Simulation summary

Crystal	Space group	Functional	Remark	Highest zone-center phonon frequency [cm⁻¹]	experiment
tetragonal RhFeMgO₄	P4₁22, #91	r2SCAN+U	without LO-TO splitting	675	-
pyrite-type GeN₂	-	DFT-r2SCAN	without LO-TO splitting	984	-
tetragonal VHfBa₂O₆	I4/mmm, #139	r2SCAN+U	without LO-TO splitting	782	-
monoclinic Mn₂CaF₁₀	C2, #5	r2SCAN+U	has imaginary modes; without LO-TO splitting	720	-
Bi12NbO20	I23	DFT-r2SCAN	without LO-TO splitting	789	-
monoclinic RhSr₂BaO₆	P2₁/c, #14	DFT-r2SCAN	has imaginary modes; without LO-TO splitting	660	-
monoclinic GaScLa₂O₆	P2₁/c, #14	DFT-r2SCAN	without LO-TO splitting	690	-
orthorhombic AlLaO₃	Cmcm, #63	DFT-r2SCAN	without LO-TO splitting	909	-
MnO(OH)	Pnma	r2SCAN+U	without LO-TO splitting	2891	MnO(OH) (gamma-MnO(OH), P21/c): highest zone-centre phonon 2650 cm⁻¹ (powder, FTIR)
Ca2CrRuO6	C2/m	r2SCAN+U	without LO-TO splitting	767	-
hexagonal BiPO4	P3121	DFT-r2SCAN	without LO-TO splitting	1073	BiPO4 (P21/c): highest zone-centre phonon 1076 cm⁻¹ (FTIR of powder)
Pt₂Bi₂O₇ pyrochlore	-	DFT-r2SCAN	has imaginary modes; without LO-TO splitting	651	-